Task: estimate the PBEsol+U result for CdCl2-type nickel(II) iodide (space group R-3m) (remark: of the electrons alone, at long wavelengths, on the crystal relaxed again in that, with a U of 6.2 eV on Ni).
Answer: refractive index (RI) 2.54 and n_max − n_min 0.380

Task: estimate the r2SCAN with independent particles and r2SCAN's gap, at 589 nm result for sapphire (aluminum oxide) (on the r2SCAN structure).
Answer: refractive index (RI) 1.76 and n_max − n_min 0.0113
Experiment gives Al2O3 (R-3c) a refractive index of 1.76 (sapphire, visible) and a size of the birefringence of 0.008 (sapphire, single crystal, at 1053 nm).

Q: What does BLYP give for stibnite antimony sulfide (remark: it relaxed far from the starting structure; of the electrons alone, at long wavelengths)?
A: The refractive index (RI) is 2.74 and the n_max − n_min is 1.21.
In experiments on Sb2S3 (Pnma), the refractive index is 4.46 (stibnite, at 589.3 nm, 293 K) and the size of the birefringence is 0.75 (stibnite, single crystal, at 589 nm, difference of two measured principal indices).

Q: What does revPBE+D3 give for barium sulfate (space group Pnma) (remark: of the electrons alone, at long wavelengths)?
A: The refractive index (RI) is 1.68 and the n_max − n_min is 0.0143.
Measurements on it find a refractive index of 1.637 (barite, at 589 nm, mean index) and a size of the birefringence of 0.012 (baryte, single crystal, at 589 nm).

Q: What does PBE0 give for Ba3MgSb2O9 (space group P63/mmc) (remark: of the electrons alone, at long wavelengths)?
A: The refractive index (RI) is 1.88 and the n_max − n_min is 0.0286.

Task: estimate the r2SCAN with independent particles and HSE06's gap, at long wavelengths result for orthorhombic perovskite samarium scandate (on the r2SCAN structure).
Answer: refractive index (RI) 2.02 and n_max − n_min 0.0497
In the lab, SmScO3 (Pnma) shows a refractive index of 2.07 (film, ellipsometry at 400 nm).

Task: estimate the HSEsol result for wurtzite cadmium selenide (remark: of the electrons alone, at long wavelengths).
Answer: refractive index (RI) 2.48 and n_max − n_min 0.0206
Experimentally, it has a refractive index of 2.5 (single crystal, at 10000 nm) and a size of the birefringence of 0.019 (single crystal, positive (ne > no)).

Task: estimate the PBE+D3 result for LiNb3O8 (space group P21/c) (remark: of the electrons alone, at long wavelengths).
Answer: refractive index (RI) 2.37 and n_max − n_min 0.112

Q: What does HSE06 give for iron(II) bromide (space group P-3m1) (on the r2SCAN+D4 structure) (remark: on the structure from r²SCAN+D4, of the electrons alone, at long wavelengths)?
A: The refractive index (RI) is 1.98 and the n_max − n_min is 0.221.

Task: estimate the PBE+D3 result for tetragonal zirconium dioxide (remark: of the electrons alone, at long wavelengths).
Answer: refractive index (RI) 2.35 and n_max − n_min 0.142
When ZrO2 (baddeleyite, P21/c) is measured, the size of the birefringence is 0.07 (greatest minus least index). When ZrO2 (tetragonal, P42/nmc) is measured, the refractive index is 2.05 (film, visible region, approximate).

Q: What does r2SCAN give for trirutile-type magnesium tantalate (on the r2SCAN+D4 structure) (remark: of the electrons alone, at long wavelengths)?
A: The refractive index (RI) is 2.16 and the n_max − n_min is 0.0982.
In experiments on MgTa2O6 (P42/mnm), the refractive index is 2.18 (along c, direct focusing in a polarizing microscope).

Task: estimate the PBE+U result for DyFeO3 (space group Pnma) (remark: of the electrons alone, at long wavelengths).
Answer: refractive index (RI) 2.51 and n_max − n_min 0.0783
When it is measured, the size of the birefringence is 0.034 (orthorhombic perovskite, at 633 nm).